Calculated properties

LaSnAlTiO<sub>6</sub> (No. 216)
functional: SCAN
volume: 11.4 Å³/atom

Sr<sub>4</sub>Fe<sub>4</sub>O<sub>11</sub> (No. 65), -1% strain applied along the [001] axis
functional: MACE-MPA-0 (machine-learned potential)
volume: 12.7 Å³/atom
expt.: unstrained Sr4Fe4O11 (Cmmm): volume = 12.17 Å³/atom (diffraction)

B4NPAs2 (Pmm2), at 1.5 GPa
functional: LDA
volume: 13.9 Å³/atom

Ga<sub>2</sub>PAs (No. 115), +1% biaxial strain parallel to (100)
functional: PBEsol
volume: 21.7 Å³/atom

BaSrPt<sub>2</sub>As<sub>2</sub> (No. 164), -2% strain applied along the [11-20] axis
functional: PET-OMAD-S (machine-learned potential)
volume: 24.2 Å³/atom

Sc2InN3 (C2/m), +1.6% biaxial strain in the (001) plane
functional: PET-OMAD-S (machine-learned potential)
volume: 11.9 Å³/atom

tetragonal zirconia, +1.2% strain applied along the [110] axis
functional: LDA
volume: 10.8 Å³/atom
expt.: unstrained ZrO2 (P42/nmc): volume = 11.13 Å³/atom (diffraction)

Cs<sub>2</sub>TlSbBr<sub>6</sub> (No. 225)
functional: PET-OMAD-S (machine-learned potential)
volume: 39.7 Å³/atom